Formula  Symmetry  System  Theory  Remark  Result  experiment
RuIr3 (110)  P4/mmm, No. 123  t_film = 9.5 Å  r²SCAN+SOC  -  workfunction 5.39 eV  -
RhCoRu2Ni2  Cm, No. 8  -  HSEsol  -  calculated bandgap 0.00 eV  -
LiSeAsS (010)  Cm, No. 8  t_film = 10.6 Å  optB88-vdW  -  calculated bandgap 0.94 eV  -
Mg3Hf2TiN6  -  (100) film, about 13 Å thick (on the ordered crystal's own axes), with Zn for the outermost Mg  MS0  -  conduction band minimum below the vacuum level 3.01 eV  -
BaMgInGa3  P3m1, No. 156  -  optB86b-vdW  doubtful: it includes the strain energy of another functional's geometry  mixing enthalpy with respect to P6/mmm BaMgGa4 and P6/mmm BaMgIn4 23.00 meV atom⁻¹  -
Nb3Te4  P6_3/m, No. 176  tin-on-niobium substitution (Sn(Nb)), 1 of 12 replaced  PET-OMAD-S (machine-learned potential)  -  substitution energy 2.13 eV  -
cubic magnesium peroxide  -  gold-on-magnesium substitution (Au(Mg)), 1 of 16 replaced  r²SCAN+rVV10  -  net spin magnetization integrated over the cell 1 Bohr magnetons; maximum local spin moment 0.481 Bohr magnetons  -
Ag2CuSnSe4  I-4  -  HSEsol  -  average DOS within approximately ±0.2 eV of the Fermi level 0.523 states/eV per atom  -
Sc4AuSeS2  P2/m, No. 10  neutral scandium monovacancy (V(Sc)) (next to 1 Au, 3 S and 2 Se), 32-atom cell, chemical potentials of the pure elements  r2SCAN meta-GGA  -  defect formation energy 1.51 eV  -
ZrPd2Sb (10-10)  P6_3/mmc, No. 194  t_film = 3.8 Å  r2SCAN meta-GGA  -  average DOS within approximately ±0.2 eV of the Fermi level 0.699 states/eV per atom  -
Hg4Zn2Se3Te3  Pm  Sb substituting for Te (next to 4 Hg), 1 in 6  HSE06 hybrid DFT  -  calculated ε(lowest unoccupied) − ε(highest occupied) 0.000 eV  -
ZrCuGa  Imm2  -  rev-vdW-DF2  -  average DOS within approximately ±0.4 eV of the Fermi level 0.647 states/eV per atom  -
cesium calcium bromide (100)  Cmcm, No. 63  t_film = 8.6 Å  vdW-DF3-opt1  -  ionization energy 5.99 eV  -
BaZn5  Cmcm  Au substituting for Zn (site 2 of 3), 1 in 20  optB88-vdW  doubtful: it includes the strain energy of another functional's geometry  substitution energy -0.58 eV  -
BaSrSeTe (11-20)  R3m, No. 160  t_film = 4.6 Å  PBEsol+D3(BJ)  -  ionization energy 4.51 eV  -
La3Ga3Al8  Immm, No. 71  -  OFR2  -  average DOS within approximately ±0.4 eV of the Fermi level 0.344 states/eV per atom  -
V3Te2  I4/mmm, No. 139  atomically thin sheet, 2-layer  r²SCAN+D3(BJ)  -  average nearest-neighbor distance ⟨dNN⟩ 2.660 Å; out-of-plane distance between the outermost atoms 14.45 Å; average layer spacing d_avg 8.861 Å  -
FePt2Au (11-20)  R-3m, No. 166  t_film = 5.5 Å  DFT (PBEsol)  -  surface energy per unit area 2.02 J/m2  -
RuRhPt6  P4/mmm, No. 123  neutral platinum on the ruthenium site (Pt(Ru)), 32 atoms/cell  r2SCAN meta-GGA  -  mean outward displacement of first-shell atoms from the defect site 0.028 Å; maximum host-atom displacement 0.042 Å  -
Cs2ThI6  P-3m1  Cl substituting for I, 1 in 18  r2SCAN meta-GGA  -  substitution energy -0.97 eV  -
Ge4S2SeTe  P21/m  (010) surface, 9.8 Å film  WC  doubtful: it includes the strain energy of another functional's geometry  surface energy per unit area 0.32 J/m2  -
calcium magnesium oxide  -  (010) surface slab, about 9 Å thick, with cadmium in place of the outermost magnesium  HSE06 hybrid DFT  -  ionization energy 4.64 eV  -
Y4RuIr2 (0001)  R-3m, No. 166  t_film = 15.5 Å  r²SCAN+D3(BJ)  -  average DOS within approximately ±0.2 eV of the Fermi level 0.529 states/eV per atom  -
CsTbS2 (11-20)  R-3m, No. 166  t_film = 8.1 Å  DFT (PBEsol)  -  average nearest-neighbor distance ⟨dNN⟩ 2.825 Å; film thickness t from the outermost nuclear positions 6.819 Å; minimum distance between any two atoms 2.576 Å  -
Pb5CdS6  C2/m, No. 12  -  MACE-MPA-0 (machine-learned potential)  -  heat of formation -0.52 eV atom⁻¹  -
Cd2Mn3O8  C2/m  (110) surface, 5.0 Å film  HISS  not the ground state  calculated bandgap 3.31 eV  -
silver tetraiodomercurate  I-42m, No. 121  -  r2SCAN meta-GGA  -  average volume per atom 38.5 A^3/atom  Ag2HgI4 (I-4): volume = 36.01 Å³/atom (diffraction)
MnCu2Zn6  C2/m, No. 12  -  HSE06 hybrid DFT  not the ground state; doubtful: it includes the strain energy of another functional's geometry  heat of formation 0.00 eV atom⁻¹  -
YPt2Pd3 (0001)  R-3m, No. 166  t_film = 21.1 Å  r²SCAN+SOC  -  average DOS within approximately ±0.2 eV of the Fermi level 0.675 states/eV per atom  -
NbAu2  P6/mmm, No. 191  vanadium-on-niobium substitution, 1 of 9 replaced  PBEsol+SOC  doubtful  net spin magnetization integrated over the cell 1.146 Bohr magnetons  -
MoNi4  I4/m  (100) surface, 11.3 Å film  OFR2  -  workfunction 4.73 eV  -
BaAu2SiSe4 (001)  I222, No. 23  t_film = 4.1 Å  r2SCAN meta-GGA  -  surface energy per unit area 0.33 J/m2  -